Simulation summary

compound & space group & system & method & result & lab value \\
\hline
Li2Hf3N4 & R-3m & - & PBEsol & V/N 10.5 Å^3/atom & - \\
ZnSc3InGa4TiO15 & P21 & - & r²SCAN & static k value 17.1 & - \\
monoclinic MgWN2 & No. 11 & - & r²SCAN & net magnetic moment μ 0.00 μB per atom & - \\
orthorhombic LaWN3 & No. 29 & - & HSE06 & calculated band gap 1.71 eV & LaWN3 (R3c): band gap 1.2 eV (powder) \\
tetragonal IrPt8Zn2Al & No. 123 & (112) surface & r²SCAN & surface energy 1.78 J/m2 & - \\
cubic ordered IrGa0.75Al0.25 & No. 229 & - & r²SCAN & mass density 15.19 g/cm3; E_hull (compound itself excluded from the hull) 18 meV atom⁻¹; cohesive energy 5.65 eV atom⁻¹; DOS at EF 0.27 per eV per atom & - \\
monoclinic K2SnCl4 & No. 9 & - & r²SCAN & shear elastic modulus 6 GPa; elastic modulus 16 GPa & - \\
hexagonal CsAcS2 & No. 194 & - & r²SCAN & calculated band gap 3.17 eV & - \\
trigonal KSc2O2N & No. 164 & (0001) surface & r2SCAN+rVV10 & surface energy 1.03 J/m2 & - \\
Mn5Ti(PO4)6 & P1 & - & r2SCAN+U & mass density 3.38 g/cm3; E_hull (compound itself excluded from the hull) 37 meV atom⁻¹ & - \\
rhombohedral Mn4O7 & No. 148 & - & r2SCAN+U & bulk modulus B0 105 GPa & - \\
tetragonal Mg3Se2S & No. 119 & - & r2SCAN+rVV10 & shear elastic modulus 18 GPa; elastic modulus 49 GPa & - \\